formula; space group; system; method; remark; result; experimental value
lead palladium oxide; Imma; -; AM05; -; density of states within about 0.4 eV of the Fermi level 0.099 states/eV per atom; -
BaPbHf2O6; Pm; -; MACE-MPA-0 (machine-learned potential); -; volume 14.8 Å³ per atom; -
Cr2Nb4C3; P-3m1; -; PET-OMat-S (machine-learned potential); -; lowest optical phonon at the zone centre (negative if imaginary) 51.66 cm⁻¹; -
yttrium niobate; P-4m2; -; MACE-MPA-0 (machine-learned potential); without LO-TO splitting; highest zone-center phonon frequency 630 cm⁻¹; YNbO4 (M fergusonite (monoclinic), C2/c): highest zone-centre phonon 815 cm⁻¹ (powder, Raman-active modes only, Raman spectroscopy)
MnBiO4; Cmcm; -; rSCAN; -; volume 11.6 Å³ per atom; -
VSeTe; -; sheet, +0.75% uniaxial strain in its plane, at right angles to a shortest lattice vector; DFT (PBE); -; "density of states within about 0.2 eV of the Fermi level 0.297 states/eV per atom; spin polarisation near the Fermi level -18.93 %; largest spin moment on one atom 0.869 μB"; -
rock-salt ZrN; Fm-3m; +2% uniaxial strain along [111]; DFT (PBEsol); -; "lattice constant a 4.565 Å; density 7.352 g/cm³; mean distance to the nearest neighbour 2.282 Å; shortest distance from N to its first shell of neighbours 2.282 Å; longest distance from N to its first shell of neighbours 2.282 Å; mean transverse strain -0.574 %"; unstrained ZrN (cubic, Fm-3m): a = 4.574 Å, density 7.32 g/cm³ (293 K)
InGa2Al3N6; P3m1; -2.4% biaxial strain parallel to (10-10); DFT (PBE); without LO-TO splitting; highest zone-center phonon frequency 831 cm⁻¹; -
SnSiO4; F-43m; -; r2SCAN meta-GGA; -; "lattice constant a 8.115 Å; density 2.620 g/cm³; mean distance to the nearest neighbour 1.658 Å"; -
ScLuGa2O6; P-3m1; 5 GPa; PET-OMat-S (machine-learned potential); -; volume 11.4 Å³ per atom; -
cadmium aluminate; I-4; 4 GPa; DFT (PBE); -; theoretical band gap 2.91 eV; -
Li2CuClBr2; P3m1; -; PET-OMAD-S (machine-learned potential); -; formation energy -1.20 eV per atom; -
B2 ruthenium aluminide; -; -; DFT (PBE); -; formation energy -0.64 eV per atom; formation enthalpy -124 kJ/mol (give or take 0.017, by direct synthesis calorimetry)
Mn3Co2Ni; P4/mmm; -; SevenNet-l3i5 (machine-learned potential); -; lowest optical phonon at the zone centre (negative if imaginary) 38.41 cm⁻¹; -
ZrCr2MoN4; P3m1; P3m1 atomic arrangement with 6% mixed pairs; MACE-MPA-0 (machine-learned potential); -; formation energy -0.58 eV per atom; -
YScGaN3; P3m1; at the lattice parameters of YScInN3; GW (G0W0@PBE); -; theoretical smallest direct gap 2.615 eV; -